1. Ni3Sn4 (C2/m), (001) slab, 15.3 Å thin film: PW91 work function Φ 4.08 eV
2. Ti4InC2Sb (P-6m2): DFT-PBE computed band-gap energy 0.00 eV
3. Mg2PtSi, (10-10) film, about 7 Å thick (on the ordered crystal's own axes): AM05 work function Φ 3.58 eV
4. W2Ta2S3Te3Se2 (P3m1): vdW-DF-cx DOS within ~0.4 eV of EF 0.474 states/eV per atom
5. GeSn3O8 (Pmmm): rigid-ion Morse (force field) V/N 11.3 Å³ per atom
6. rocksalt aluminum nitride, (110) slab, 15.7 Å thin film: BLYP computed Eg^dir 1.389 eV; vs experimental value: AlN (F-43m): smallest direct gap 5.93 eV (film, spectroscopic ellipsometry)
7. Cd3HgTe4 (Cm), (010) surface, 4.6 Å film: DFT-PBEsol ionization potential 5.46 eV
8. RuCuAl4 (I422), (100) slab, 11.9 Å thin film: DFT (r2SCAN) surface energy γ 1.76 J/m2